DFT results

Q: What does r2SCAN+rVV10 give for the (100) surface of PbLa2Se4 (I-42d) (remark: may be polar)?
A: The surface formation energy is 0.8 J/m².

Task: estimate the r²SCAN result for Sc$_{2}$In$_{4}$O$_{9}$ (P$\bar{3}$c1).
Answer: ρ 6.18 g/cm3, formation energy ΔE$_{cp}$ relative to the most competing phases 41 meV per atom and E$_{coh}$ 5.36 eV per atom

Task: estimate the HSE result for CaZnSiO4·H2O (Cc).
Answer: computed band gap 5.6 eV

Q: What does HSE give for Tm$_{3}$Au$_{3}$Sb$_{4}$ (I$\bar{4}$3d) (remark: 4f levels left out)?
A: The computed band gap is 1.0 eV.

Q: What does r²SCAN give for Ni$_{2}$VTe$_{3}$ (P6$_{3}$/mmc)?
A: The mean atomic volume is 20 Å³/atom.

Task: estimate the r²SCAN result for kesterite Cu2ZnGeS4 (I-4).
Answer: E$_{b}$ (hydrogenic donor) 23.9 meV, hydrogenic donor radius 28.8 Å and ε$_{static}$ (point-charge screening) 10.4

Q: What does r²SCAN give for Ga$_{2}$Al$_{2}$GeO$_{8}$ (C2/m)?
A: The mean atomic volume is 10 Å³/atom.

Q: What does r²SCAN give for W3Fe2Si3 (P63/mcm)?
A: The ρ is 11.98 g/cm3, the formation energy ΔE$_{cp}$ relative to the most competing phases is 39 meV per atom, the E$_{coh}$ is 6.12 eV per atom and the DOS at the Fermi level is 0.46 per eV per atom.

Q: What does G0W0 with spin-orbit coupling give for PbHf$_{15}$O$_{32}$ (Im$\bar{3}$m)?
A: The computed band gap is 3.3 eV.

Q: What does HSE give for BaZrN$_{2}$ (P4/nmm)?
A: The computed min. direct gap is 2.10 eV, the ρ is 5.88 g/cm3 and the formation energy ΔE$_{cp}$ relative to the most competing phases is -135 meV per atom.
In experiments on it, the smallest direct gap is 1.99 eV (298 K, diffuse reflectance).

Task: estimate the r²SCAN result for Hf$_{3}$Se$_{2}$ (I4/mmm).
Answer: heat of formation -1.1 eV per atom

Q: What does HSE give for Ag$_{2}$CdSnS$_{4}$ (I$\bar{4}$)?
A: The computed band gap is 1.5 eV.